Compound & Space group & Case & Theory & Remark & Result & expt. \\
\hline
beta-Si$_{3}$N$_{4}$ & - & $\mathrm{P_{Si}}$, total magnetic moment 1 μB for q = -2 and 0 μB for q = -3 & DFT (r2SCAN) & it has rearranged away from the named sites; one charge is never the lowest (negative U); this method missed its lab check & transition level above valence band (-2/-3) 4.08 eV; transition level below conduction band (-2/-3) 0.91 eV & - \\
L21 YAu$_{2}$In & - & r²SCAN geometry & r2SCAN with spin–orbit coupling + Boltzmann transport with a constant mean free path & not checked against measurements & transverse orbital magnetoresistance Δρ/ρ (averaged over three axes, with field times mean free path at 100 T nm) 1.1 %; transverse orbital magnetoresistance Δρ/ρ (averaged over three axes, with field times mean free path at 1000 T nm) 41 %; longitudinal orbital magnetoresistance Δρ/ρ (averaged over three axes, with field times mean free path at 100 T nm) 0.67 %; longitudinal orbital magnetoresistance Δρ/ρ (averaged over three axes, with field times mean free path at 1000 T nm) 19 % & - \\
wurtzite Al$_{0.67}$Sc$_{0.33}$N with Be on 8.33% of the cation sites and O on 8.33% of the anion sites & - & single-domain, fully relaxed Al$_{28}$Sc$_{16}$Be$_{4}$N$_{44}$O$_{4}$ supercell, one special quasi-random structure & r2SCAN+rVV10 & this method missed its lab check; functionals disagree widely & piezoelectric constant d33,f of a clamped film (along c) 13.19 pm/V & - \\
GaAl7N8 & Cm & Co on Ga's site, an ordered alloy & r2SCAN with HSE06 band edges & this method missed its lab check & highest stable charge 2 e; lowest stable charge -1 e & - \\
gas-phase dissociative ionization e⁻ + 4-MeOC6H4NH2 → C7H8NO⁺ (SMILES COc1ccc([NH])cc1) + H + 2 e⁻ & - & parent molecule: 4-methoxyaniline & r2SCAN-D4//ωB97X-D3(BJ) & - & thermochemical threshold energy at 0 K 10.71 eV & - \\
wurtzite GaN with Sc on 37.5% of the cation sites & - & stress-free, one quasi-random Ga30Sc18N48 cell, uniform polarization reversal through the layered hexagonal structure & DFT (LDA) & not checked against measurements & switching barrier 145.9 meV per formula unit; energy of the reversed state relative to the start, with the dopants left in place -0.8 meV per formula unit & - \\
OsAl & Pm$\bar{3}$m, No. 221 & - & DFT (r2SCAN) & - & lattice constant a 2.998 Å & a = 3.001 Å \\
amorphous mixed oxide of indium, gallium and zinc in the atomic proportions 1:4:1 & - & Ga atom (with a share of the trapped electrons; neighbours O at 1.89, 1.90 and 1.93 Å; nearest metal In at 2.61 Å; 1.55 Å from the defect) at an O vacancy (charge 0; the missing O was bonded to 1 In and 2 Ga; nearest metals In at 1.1 Å, Ga at 1.5 Å, Ga at 3.2 Å, Ga at 3.3 Å and Ga at 3.4 Å) & HSE06 on r2SCAN geometries & such values missed their lab check; a learned potential made the glass; includes a lasting rearrangement of the glass & quadrupole coupling C_Q of ⁷¹Ga -12.1 MHz; field-gradient asymmetry η 0.31 & - \\
amorphous HfO$_{2}$ with 6.7×10¹⁴ OH/cm² & - & ethanethiol adsorbed, 1.19 nm² supercell & ωB97M-V//r2SCAN+rVV10 & not checked against measurements; one patch of a glass that a learned potential made & molecular adsorption energy (negative if bound) -1.01 eV & - \\
wurtzite GaN & - & $\mathrm{Ge_{N}}$, total spin moment of 3 μB in the +2 charge state and 2 μB in the +1 charge state, with a metastable structure in the +1 charge state & HISS & - & mass-weighted displacement ΔQ between the charge states (+2/+1) 1.83 amu^½ Å; largest displacement of an atom between the charge states (+2/+1) 0.11 Å & - \\
α-cristobalite SiO2(101) with 2.4 OSiMe3 and 2.4 OH per nm² & - & reaction O-H* + HfCl4 → O-HfCl3* + HCl (first ligand exchange), 1.63 nm² surface cell & transition-state theory on ωB97M-V//r2SCAN+rVV10 & r2SCAN+rVV10 missed its lab check on barriers; the products lie above the transition state & log10 of the rate constant of crossing the barrier in s⁻¹ (from the adsorbed state, 400 °C) 7.8 & - \\
amorphous mixed oxide of indium, gallium and zinc in the atomic proportions 5:1:3 & - & H atom (neighbours Ga at 1.73 Å (which has 4 O), In at 2.24 Å (5 O), In at 2.34 Å (5 O); nearest O at 2.59 and 2.67 Å) at an O vacancy holding two H (charge +2; as one H on metal and a hydroxyl; the missing O was bonded to 3 In and 1 Ga; nearest metals Ga at 1.8 Å, In at 2.3 Å, In at 2.3 Å, In at 2.3 Å and In at 3.5 Å) & HSE06 on r2SCAN geometries & such values missed their lab check, which had only other elements; a learned potential made the glass & quadrupole coupling C_Q of ²H 0.048 MHz; field-gradient asymmetry η 0.21 & - \\
conversion of adsorbed MoCl$_{4}$ and adsorbed aluminum into adsorbed MoCl$_{3}$ and adsorbed AlCl on Mo(110) & - & - & rev-vdW-DF2 & this method missed its lab check; the saddle is only one stage's, and another may be higher; DFT didn't follow the whole path; the top lies below the separated reactants or products & activation barrier from the separately adsorbed reactants 0.56 eV & - \\
the reaction cyclo[CH2CH2CH2CH2CH]* → cyclo[CH2CH2CH2CHCH]* + H* on Al-terminated γ-TiAl(110) & - & - & RPBE//rev-vdW-DF2 & not checked against measurements & reaction energy (each species adsorbed separately) -0.09 eV & - \\
a-InGaZnO$_{4}$ model prepared by cooling at 270 K/ps & - & O atom (bonded to 3 In at 2.07 to 2.13 Å), defect-free, melt-quenched sample 1 & DFT (r2SCAN) & such values missed their lab check; a learned potential made the glass & quadrupole coupling C_Q of ¹⁷O 4.74 MHz; field-gradient asymmetry η 0.21 & - \\
bare C54-TiSi2(001) & - & Mo(C6H6)2 adsorbed, 1.57 nm² cell & r2SCAN+rVV10 & not checked against measurements; a lower, reacted state exists; a structure isn't fully relaxed; the slab has a lower form & molecular adsorption energy (negative if bound) -0.94 eV & - \\